Computed values

Q: What does r2SCAN give for LaNi$_2$P$_2$ (I4/mmm, no. 139) (at 5 GPa)?
A: The phonon-limited resistivity at 300 K is 24.3 μΩ cm.
Experimentally, LaNi2P2 (I4/mmm) at ambient pressure has a resistivity of 152 μΩ cm (polycrystal, 300 K, four-probe ac).